Calculations on Na2Mg(CO3)2 in R-3 with rVV10 yield a bulk modulus B_0 of 75 GPa. In experiments on it, the bulk modulus is 68.6 GPa (single crystal, synchrotron single-crystal XRD in a diamond-anvil cell).
With PBE, we obtain for rock-salt LiCl in Fm-3m a bulk modulus B_0 of 32 GPa. Experiment gives it a bulk modulus of 29.8 GPa (rocksalt, 298 K, isothermal, from compiled compressibilities).